Calculated properties

formula	space group	case	theory	remark	ionization energy [eV]	measured
ZrGeTe4	Cmc2_1	(110) face, 3.8 Å film	GGA-PBE	-	5.0	-
SnGeSb4Te6Se2	-	sheet	GGA-PBEsol	-	4.9	-
3R-WS2	R3m	sheet, 2 layers	vdW-DF-cx	doubtful	5.4	WS2 (R3m): ionisation energy = 5.74 eV (film, 1 layer)
w-boron nitride	P6_3mc	(11-20) face, 7.6 Å film	GGA-PBE	-	6.5	-
ordered InSe0.5S0.5	P3m1	sheet, 1 layer	LDA	doubtful	6.6	-
ordered AlSe0.5S0.5	-	neutral vacancy on the Se sublattice (VSe) in a sheet, 36-atom cell	PBE+D3	doubtful	5.6	-
SnPtS4	-	sheet	rev-vdW-DF2	-	6.4	-
LiZnN	-	(110) film, about 10 Å thick, with In for the outermost Li	GGA-PBEsol	-	4.1	-
delafossite silver gallate	R-3m	(11-20) face, 9.0 Å film	LDA	-	5.7	-
SiO2 (silicon(IV) oxide)	-	(110) film, about 11 Å thick, with Se for the outermost O	r²SCAN	-	6.8	-
elemental silicon-III	-	(110) face, 4.7 Å film, hydrogen-capped	r²SCAN	-	5.2	-
cubic aluminium nitride	F-43m	(110) face, 6.2 Å film	GGA-PBEsol	-	5.8	AlN (P63mc): ionisation energy = 9.5 eV (air-exposed epitaxial film, unchanged after sputter and anneal, synchrotron ARUPS)
cassiterite (tin(IV) oxide)	-	(100) face, 4.8 Å film	PW91	-	7.8	SnO2 (P42/mnm): ionisation energy = 7.9 eV
MgZnHF3	Cmcm	(110) face, 13.5 Å film	HSE06@PBE	-	9.2	-
HgZn5Te6	Cm	(010) face, 6.5 Å film	HSE06@PBE	-	5.6	-
M'-yttrium orthotantalate	-	(010) face, 16.3 Å film	GGA-PBEsol	-	7.6	-
ordered CdSe0.5Te0.5	P3m1	(11-20) face, 6.7 Å film	PBE0@PBE	-	6.5	-
wurtzite ZnTe	P63mc	(11-20) surface, 8.6 Å film	HSE06@PBE	-	5.8	ZnTe (phase not stated): ionisation energy = 5.76 eV (photothreshold)
ordered Zr0.5Ti0.5O2	C2	(100) face, 4.9 Å film	GGA-PBEsol	-	7.9	-
Sn2GeSeTe2	P3m1	(11-20) face, 8.5 Å film	WC	-	4.6	-
CoNiB2	Amm2	(110) face, 4.1 Å film	GGA-PBEsol	-	5.4	-
Si5CGe4	R3m	(11-20) face, 3.8 Å film	GGA-PBEsol	-	5.1	-
ZnSiN2	R3m	(11-20) surface, 9.3 Å film	PBE0@PBE	-	6.8	-
chalcopyrite cadmium germanium diarsenide	-	(110) face, 8.4 Å film	r²SCAN	-	5.2	-
PbCdS2	R-3m	(10-10) face, 4.6 Å film	SCAN	-	5.4	-
SnSi2	I-4m2	(100) face, 4.1 Å film, hydrogen-capped	SCAN	-	5.0	-
WSSe	Cm	sheet, 2 layers	HSE06@PBE	doubtful	5.4	-
WSeTe	P63mc	sheet, 3 layers	LDA	doubtful	3.8	-
Pb3SeTe2	I4/mmm	(110) face, 9.5 Å film	PBE0@PBE	-	5.0	-
Pb3Se2Te	C2/c	(010) face, 19.8 Å film	rev-vdW-DF2	-	4.9	-
ordered In0.5Al0.5N	I-42d	(110) face, 6.6 Å film	PBE+rVV10L	-	5.3	-
ordered Ga0.75Al0.25P0.5As0.5	Cm	(010) face, 3.9 Å film	GGA-PBE	-	5.6	-